Benchmark for (NH4)2InCl5·H2O (Pnma)

Volume: calculated: r2SCAN+rVV10 12.68 Å³/atom | experiment: 13.24 Å³/atom (diffraction)